| Crystal | Symmetry | Case | Functional | Result | experimental value |
|---|---|---|---|---|---|
| ZrPtSe3Te | - | 2D sheet | PBEsol | a-axis length 3.720 angstrom; lattice parameter b 6.174 angstrom; mean nearest-neighbour distance 2.568 angstrom; thickness d from the bottommost to the topmost atom 3.507 angstrom; shortest Pt–X distance (X in the first shell) 2.518 angstrom; maximum distance from Pt to its first-shell neighbors 2.672 angstrom | - |
| Fe3RhN | Pm-3m | - | LDA | a-axis length 3.713 angstrom; theoretical density 9.227 g/cm³; mean nearest-neighbour distance 2.010 angstrom; shortest Rh–X distance (X in the first shell) 2.626 angstrom; maximum distance from Rh to its first-shell neighbors 2.626 angstrom | - |
| SnC | P63mc | - | PBEsol | a-axis length 3.558 angstrom; cell parameter along the c axis 23.25 angstrom; theoretical density 6.813 g/cm³; mean nearest-neighbour distance 2.178 angstrom; shortest C–X distance (X in the first shell) 2.178 angstrom; maximum distance from C to its first-shell neighbors 2.184 angstrom | - |
| BaGd2Te4 | Pnma | - | PBE+U | a-axis length 13.87 angstrom; lattice parameter b 4.532 angstrom; cell parameter along the c axis 16.43 angstrom | a = 13.692, b = 4.482, c = 16.26 Å (diffraction, on the paper's own axes) |
| Sc2TaVO8 | I-4 | +1.5% biaxial strain in the (001) plane | r2SCAN | a-axis length 5.009 angstrom; cell parameter along the c axis 10.42 angstrom; theoretical density 5.713 g/cm³; mean nearest-neighbour distance 1.875 angstrom; shortest O–X distance (X in the first shell) 1.734 angstrom; maximum distance from O to its first-shell neighbors 2.202 angstrom | - |
| NaSb3O9 | P6/mmm | +2% biaxial strain in the (0001) plane | PBE | a-axis length 7.656 angstrom; cell parameter along the c axis 3.958 angstrom; theoretical density 4.399 g/cm³; mean nearest-neighbour distance 2.051 angstrom; shortest Na–X distance (X in the first shell) 2.665 angstrom; maximum distance from Na to its first-shell neighbors 2.665 angstrom | - |
| BaAl2ZrO6 | R32 | - | PBEsol | a-axis length 5.334 angstrom; cell parameter along the c axis 13.08 angstrom; theoretical density 5.850 g/cm³; mean nearest-neighbour distance 1.990 angstrom; shortest Ba–X distance (X in the first shell) 2.482 angstrom; maximum distance from Ba to its first-shell neighbors 2.852 angstrom | - |
| ScGe2NbO8 | I-4 | +1% uniaxial strain along [001] | PBEsol | a-axis length 4.783 angstrom; cell parameter along the c axis 10.52 angstrom; theoretical density 5.677 g/cm³; mean nearest-neighbour distance 1.830 angstrom; shortest Nb–X distance (X in the first shell) 2.018 angstrom; maximum distance from Nb to its first-shell neighbors 2.214 angstrom | - |